Simulation summary

Calculations on antifluorite Mg2C (+3% (001) biaxial strain) with DD-r2SCANH yield a computed band gap of 1.51 eV.
Calculations on ordered Mg0.25Zn0.75Te (Pmm2) with PBEsol+U yield a computed band gap of 1.54 eV. Experimentally, Mg0.25Zn0.75Te (alloy, F-43m) has a band gap of 2.4 eV (UV-vis-NIR transmittance).
With hybrid DFT (HSE06), we obtain for V4Au (I4/m) (on the lattice of Ta4Au) a computed band gap of 0.00 eV.
With LMBJ, we obtain for 4H-SnS2 (P63mc) (+1% biaxial strain in the (0001) plane) a computed band gap of 2.03 eV. Measurements on unstrained SnS2 (4-layer polytype, P63mc) find a band gap of 2.22 eV (optical absorption).